CsBePO4 (Pnma): theory against experiment

### Volume
| source | value | notes |
|---|---|---|
| r2SCAN+rVV10 | 13.94 Å³/atom | calculated |
| r²SCAN | 14.19 Å³/atom | calculated |
| r2SCAN0 | 13.98 Å³/atom | calculated |
| experiment | 14.15 Å³/atom | diffraction |